First-principles data

Q: What does WC give for zircon-type O4SiZr?
A: The volume is 11.0 Å³/atom.
As measured, it has a volume of 10.90 Å³/atom (diffraction).

Task: estimate the vdW-DF3-opt1 result for HgPb3Se2Te2 in P3m1, no. 156.
Answer: volume 39.1 Å³/atom

Q: What does DFT-PBEsol give for Ag2InZr in P4mm, no. 99?
A: The volume is 19.0 Å³/atom.

Q: What does r2SCAN-L give for Al6NbZr in Cmmm, no. 65?
A: The volume is 16.4 Å³/atom.

Q: What does HSE03 give for AsN2SbZr4 in P-6m2, no. 187?
A: The volume is 16.4 Å³/atom.

Task: estimate the DFT-PBEsol result for MoNb2O8 in P1, no. 1 (+0.8% isotropic strain within the (001) plane).
Answer: volume 14.1 Å³/atom

Task: estimate the DFT-r2SCAN result for LaSc2Ga3 in P4/mmm (+1.6% biaxial strain in the (001) plane).
Answer: volume 21.5 Å³/atom

Task: estimate the DFT-HSE06 result for Ag2HgS2SeSnTe in Cm, no. 8.
Answer: volume 27.9 Å³/atom

Q: What does DFT-PBEsol give for Al2AsSb in Pmm2, no. 25?
A: The volume is 25.8 Å³/atom.

Q: What does DFT-r2SCAN give for As2Ga5Sb3 in Imm2, no. 44?
A: The volume is 26.3 Å³/atom.

Q: What does r2SCAN+SOC give for Al2HfTiZn4 in P-6m2, no. 187?
A: The volume is 16.0 Å³/atom.

Q: What does vdW-DF3-opt1 give for PbSe2Te2Zn3 in Amm2, no. 38?
A: The volume is 27.7 Å³/atom.

Task: estimate the r2SCAN+D3(BJ) result for Al2MgS4 in R-3m, no. 166.
Answer: volume 20.3 Å³/atom
Measurements on Al2MgS4 (Pnma) find a volume of 19.10 Å³/atom (diffraction).

Task: estimate the rVV10 result for GaSb3Se4Te2 in R3m, no. 160.
Answer: volume 28.6 Å³/atom

Q: What does DFT-PBEsol give for C15b Cu4MgSn (-2% isotropic strain within the (001) plane)?
A: The volume is 13.7 Å³/atom.

Q: What does DFT (LDA) give for Ag2GaInSeTe3 in P1, no. 1 (at 4 gigapascals)?
A: The volume is 27.5 Å³/atom.

Q: What does TM give for NbZrTa2Si2 in I4mm?
A: The volume is 17.2 Å³/atom.

Task: estimate the HSE06+D3 result for PtN2O2 in R-3m.
Answer: volume 13.8 Å³/atom

Q: What does r2SCAN0 give for Li4Sn2Se3STe2 in P1?
A: The volume is 27.0 Å³/atom.

Task: estimate the DFT-PBEsol result for IrPdCuAl in F-43m (+1% uniaxial strain along [110]).
Answer: volume 13.2 Å³/atom

Q: What does DFT-PBEsol give for InMn3Ti6Tl2 in Cmmm, no. 65 (remark: doubtful: it relaxed to a cell whose proportions differ from the given one's by over 8%)?
A: The volume is 15.9 Å³/atom.

Q: What does SevenNet-0 (machine-learned potential) give for Cr2Ni3AuPd2 in Fmmm?
A: The volume is 13.4 Å³/atom.

Q: What does r2SCAN+D3(BJ) give for Tl3GaO4Cl4 in Fmm2?
A: The volume is 19.8 Å³/atom.

Task: estimate the PET-MAD-S 1.6 (machine-learned potential) result for A-type Y2O3 in P-3m1.
Answer: volume 13.6 Å³/atom
In the lab, Y2O3 (Ia-3) shows a volume of 14.81 Å³/atom (diffraction).

Task: estimate the DFT (LDA) result for Ca2SSe in P4/mmm, no. 123.
Answer: volume 23.1 Å³/atom

Q: What does r2SCAN+rVV10+SOC give for Nb4TeS in Imma?
A: The volume is 20.6 Å³/atom.

Q: What does SCAN+rVV10 give for Ba2SiTe4 in P21/m, no. 11?
A: The volume is 37.3 Å³/atom.

Q: What does r2SCAN+D3(BJ) give for Cu2InS4Si in I-42m, no. 121?
A: The volume is 19.4 Å³/atom.

Task: estimate the DFT-r2SCAN result for AgAu2Ni in Cm, no. 8.
Answer: volume 15.8 Å³/atom

Task: estimate the DFT-HSE06 result for AsNbSbTa in Imm2, no. 44.
Answer: volume 19.1 Å³/atom

Q: What does PET-OMAD-S (machine-learned potential) give for Ag (-0.75% isotropic strain within the (110) plane)?
A: The volume is 16.5 Å³/atom.
Experimentally, unstrained Ag (Fm-3m) has a volume of 16.87 Å³/atom (diffraction).

Q: What does DFT-PBEsol give for AuFe in P4/nmm, no. 129?
A: The volume is 14.3 Å³/atom.